{"compound": "tetragonal Ag2MgO4Si", "space_group": "I-4", "system": "at 6 GPa", "method": "DFT-HSE06", "calculated electronic band gap [eV]": 2.4}
{"compound": "monoclinic La2O7Si2", "space_group": "C2/m", "system": "on the lattice of Gd2Si2O7", "method": "PBEsol+SOC", "calculated electronic band gap [eV]": 4.8}
{"compound": "cubic W", "space_group": "Im-3m", "system": "-1.5% uniaxial strain along [111]", "lab value": "unstrained W (Im-3m): band gap = 0 eV (a metal, no gap)", "method": "DFT (LDA)", "calculated electronic band gap [eV]": 0.0}
{"compound": "trigonal Cl6LiNa2Ti", "space_group": "P-3m1", "method": "DFT-HSE06", "calculated electronic band gap [eV]": 2.6}
{"compound": "Ta4V2FeCo", "space_group": "P4/mmm", "method": "DFT-PBEsol", "calculated electronic band gap [eV]": 0.0}
{"compound": "tetragonal Co4Cu3", "space_group": "I4/mmm", "system": "-2% uniaxial strain along [100]", "method": "DFT-HSE06", "calculated electronic band gap [eV]": 0.0}
{"compound": "monoclinic AsF5H2Te", "space_group": "P2_1", "method": "evGW@r2SCAN", "remark": "doubtful: the cells may differ in a second way, such as a distortion that only some of them made, so their differences needn't come from the stated change", "calculated electronic band gap [eV]": 7.2}
{"compound": "Au4B", "space_group": "R-3m", "system": "-0.8% biaxial strain in the (0001) plane", "method": "MS-B86bl", "calculated electronic band gap [eV]": 0.0}
{"compound": "CsAlS2", "space_group": "C2/c", "method": "PBE0-1/3", "calculated electronic band gap [eV]": 5.8}
{"compound": "monoclinic GeSe2Sn", "space_group": "C2/m", "system": "+1% uniaxial strain along [0001]", "method": "DFT-PBEsol", "calculated electronic band gap [eV]": 0.0}
{"compound": "tetragonal Mg2Sc2Ti", "space_group": "I4/mmm", "system": "+0.75% shear strain between [001] and [110]", "method": "BLYP", "calculated electronic band gap [eV]": 0.0}
{"compound": "tetragonal AgLaO4Ti", "space_group": "P4/nmm", "system": "at 12 GPa", "method": "DFT-HSE06", "calculated electronic band gap [eV]": 3.4}
{"compound": "orthorhombic HfPd3Si5", "space_group": "Imm2", "method": "mBEEF", "calculated electronic band gap [eV]": 0.0}
{"compound": "ε-Co", "space_group": "P4_132", "lab value": "Co (P63/mmc): band gap = 0 eV (a metal, no gap)", "method": "DFT-HSE06", "calculated electronic band gap [eV]": 0.0}
{"compound": "AgNa2AsS4", "space_group": "Pmn21", "method": "DFT-HSE06", "calculated electronic band gap [eV]": 2.7}
{"compound": "monoclinic BeCd4MgS6", "space_group": "Cm", "method": "DFT-PBEsol", "calculated electronic band gap [eV]": 1.8}
{"compound": "trigonal BaF6MnZn", "space_group": "P312", "method": "LDA+U", "calculated electronic band gap [eV]": 3.2}
{"compound": "orthorhombic SZn", "space_group": "Cmcm", "lab value": "SZn (phase not stated): band gap = 3.8 eV (direct)", "method": "DFT-HSE06", "calculated electronic band gap [eV]": 1.3}
{"compound": "tetragonal Au2Mn", "space_group": "I4/mmm", "method": "DFT-HSE06", "calculated electronic band gap [eV]": 0.0}
{"compound": "Ruddlesden–Popper Sr3V2O7", "space_group": "I4/mmm", "system": "at 4.5 GPa", "method": "DFT-HSE06", "calculated electronic band gap [eV]": 0.0}
{"compound": "trigonal Al3As2B3N4", "space_group": "P3m1", "method": "DFT-PBEsol", "calculated electronic band gap [eV]": 0.0}
{"compound": "monoclinic F4V", "space_group": "P2_1/c", "system": "no spin", "method": "HSE06+D3(BJ)", "calculated electronic band gap [eV]": 0.0}
{"compound": "C9H9ClN2O2", "space_group": "P-1", "system": "+0.8% biaxial strain in the (001) plane", "method": "HSE06+D3(BJ)", "calculated electronic band gap [eV]": 3.5}
{"compound": "tetragonal Au8ScTa", "space_group": "P4/m", "method": "DFT-r2SCAN", "calculated electronic band gap [eV]": 0.0}
{"compound": "tetragonal Hf4MoN4", "space_group": "I4/m", "method": "DFT-HSE06", "calculated electronic band gap [eV]": 0.0}
{"compound": "cubic CrIrTiZn", "space_group": "F-43m", "system": "-3% uniaxial strain along [001], other dimensions held", "method": "rSCAN", "calculated electronic band gap [eV]": 0.0}
{"compound": "monoclinic Ga3Se2Te2", "space_group": "C2/m", "method": "DFT-HSE06", "calculated electronic band gap [eV]": 0.0}
{"compound": "hexagonal In2SSe", "space_group": "P-6m2", "system": "+1% biaxial strain in the (0001) plane", "method": "DFT (LDA)", "calculated electronic band gap [eV]": 0.3}
{"compound": "Y4PdAu2Zn", "space_group": "R-3m", "system": "-2% uniaxial strain along [11-20]", "method": "HISS", "calculated electronic band gap [eV]": 0.0}
{"compound": "trigonal GaHSiSr", "space_group": "P3m1", "method": "DFT-r2SCAN", "calculated electronic band gap [eV]": 0.7}
{"compound": "tetragonal FeHf2PtSb2", "space_group": "I-42d", "system": "+2.4% biaxial strain in the (001) plane, other dimensions held", "method": "r2SCAN+rVV10", "calculated electronic band gap [eV]": 1.2}
{"compound": "monoclinic Au2ClI5Na4", "space_group": "C2/m", "method": "mBJ", "calculated electronic band gap [eV]": 2.0}